Simulation summary

When Gd2CN2O2 (No. 164) is calculated with rVV10+U+SOC, the maximum local spin moment is 6.790 μB and the maximum absolute local orbital moment is 0.007 μB.
When beta-V2Mn2O7 (-2.4% equibiaxial strain in (001), other strain components zero) is calculated with MN15, the maximum local spin moment is 4.537 μB, the E_strained − E_unstrained is 12.22 meV atom⁻¹ and the avg. in-plane stress (+ = tension) is -5.645 GPa. As measured, unstrained V2Mn2O7 (alpha, triclinic, P-1) has an ordered moment of 5.19 μB (single crystal, for Mn, 4 K, single-crystal neutron diffraction refinement).
When Al4B3P7 (No. 44) (at the lattice parameters of Al4B3As7) is calculated with PBE0-1/3, the calculated minimum vertical band gap is 3.076 eV.
When NiFr2H4 (No. 139) (at 3 GPa) is calculated with PBEsol, the average electron effective mass is 0.43 m0.
We ran r²SCAN on Zn2CuBa (No. 63) and found that its cell parameter a is 4.120 Å, its b-axis length is 11.76 Å, its unit-cell parameter c is 7.507 Å, its volumetric mass density is 6.058 g/cm3, its mean NN distance is 2.677 Å and its minimum first-shell distance around Zn is 2.516 Å.
When C10H24Cu2N4O8 (P-1) (at 2 GPa) is calculated with r2SCAN+D4 (remark: not the ground state), the magnetization M is 0.04 Bohr magnetons per atom.
When C14H12N2Se4 (No. 2) (at 2 GPa) is calculated with r2SCAN+D4, the volume is 10.6 Å^3/atom.
When ZrTiPt2Si2 (R3m) is calculated with OFR2, the average electron effective mass is 0.48 m0.
When InSc4N5 (I4/m) (-0.75% biaxial strain in the (001) plane) is calculated with r²SCAN, the volume is 11.6 Å^3/atom.
When ZnPtVLi (No. 216) (at the lattice parameters of LiNbPtZn) is calculated with r²SCAN, the bulk modulus is 101 GPa.
We ran SevenNet-0 (machine-learned potential) on ordered Hg0.5Zn0.5S0.5Te0.5 (No. 160) and found that its bulk modulus is 45 GPa.
When MgTi2TaO6 (R3) (-1.6% biaxial strain in the (0001) plane) is calculated with PET-OMat-S (machine-learned potential), the volume is 10.8 Å^3/atom.